Computed values

Formula  Symmetry  System  Theory  Remark  Bulk modulus K [GPa]  lab value
rock-salt InN  #225  -  PET-OMAD-S (machine-learned potential)  -  172  bulk modulus 170 GPa
MnTe₂  #227  -  PET-OMat-S (machine-learned potential)  -  16  MnTe2 (pyrite, Pa-3): bulk modulus 32.4 GPa
Li₂MgPb  #225  -  PBEsol  -  33  -
wurtzite GaN  #186  -  PET-MAD-S 1.6+D3(BJ) (machine-learned potential)  -  193  bulk modulus 188 GPa (hexagonal)
MgZn₅Se₆  #25  -  PBEsol  -  62  -
PtAgCuAl  #47  -  PET-MAD-S 1.6 (machine-learned potential)  -  144  -
GaAlNP  R3m  -  PET-MAD-S 1.6 (machine-learned potential)  -  110  -
ordered Mo₀.₅W₀.₅Co₂  #216  -  PET-OMat-S (machine-learned potential)  -  214  -
GeSi₂O₆  #5  using the SnSi₂O₆ cell parameters  PET-OMAD-S (machine-learned potential)  -  26  -
HfSnTe₄  #164  -  optB88-vdW  -  26  -
CaSi₂  #212  -  PBE  -  63  -
W₂SiC  #123  using the Ta₂SiC cell parameters  PET-OMAD-S (machine-learned potential)  -  192  -
ZnCdSb₂O₇  #74  -  MACE-MPA-0 (machine-learned potential)  -  147  -
NiO  Fm-3m  -  PET-OMat-S (machine-learned potential)  not the ground state  177  bulk modulus 170.4 GPa (rhombohedrally distorted rock salt, single crystal, single-crystal x-ray diffraction under pressure)
ordered In₀.₅Ga₀.₅Se  #160  -  LDA  -  30  -
ordered AlP₀.₅Sb₀.₅  #115  -  PET-OMat-S (machine-learned potential)  -  63  -